{"formula": "SbSeCl", "sg": "R-3m, no. 166", "case": "two-dimensional (2D) nanosheet, 3L", "xc": "HSE06+D3", "cleaving energy [J/m^2]": 0.18}
{"formula": "C40 TiSi2", "sg": "P6222", "measured": "TiSi2 (Fddd): formation enthalpy = -170.9 kJ/mol (powder, high-temperature calorimetry)", "xc": "PET-OMAD-S (machine-learned potential)", "formation energy [eV/atom]": -0.65}
{"formula": "MgCdZn2Te4", "sg": "P3m1", "case": "(11-20) surface, 8.8 Å film", "xc": "HSE06", "surface formation energy [J/m^2]": 0.22}
{"formula": "As2Se3", "sg": "C2/m", "case": "sheet, 2 layers", "xc": "PBEsol+D3", "E_vac − E_VBM [eV]": 5.10}
{"formula": "Sc2In3GaN6", "sg": "C2/m, no. 12", "case": "neutral indium antisite on the scandium site, supercell size: 36 atoms, reference: pure elements", "xc": "MACE-MPA-0 (machine-learned potential)", "defect formation enthalpy ΔHf [eV]": 4.25}
{"formula": "MnSe", "sg": "I-4m2, no. 119", "case": "neutral native selenium interstitial, calculated in a cell of 32 atoms", "measured": "undoped MnSe (NaCl type, Fm-3m): band gap = 2.5 eV", "xc": "HSE06", "computed largest energy gap near the Fermi level [eV]": 0.984, "computed electronic gap between occupied and empty levels [eV]": 0.000, "net spin magnetization integrated over the cell [μB]": 0.000, "maximum spin magnetic moment on a single atom [μB]": 4.422}
{"formula": "Cs2RbKCd4P4", "sg": "C2/m, no. 12", "xc": "PBEsol", "orientationally averaged effective hole mass (harmonic average) [m0]": 0.080, "ΔH_mix relative to CsKCd2P2 (P-3m1) and CsRbCd2P2 (P-3m1) [meV per atom]": 1.626}
{"formula": "FeAl6Si2", "sg": "P-62m, no. 189", "case": "gallium substitutional on silicon, substituted fraction x = 1/6", "xc": "r2SCAN+SOC", "DOS within ~0.4 eV of EF [states/eV per atom]": 0.360}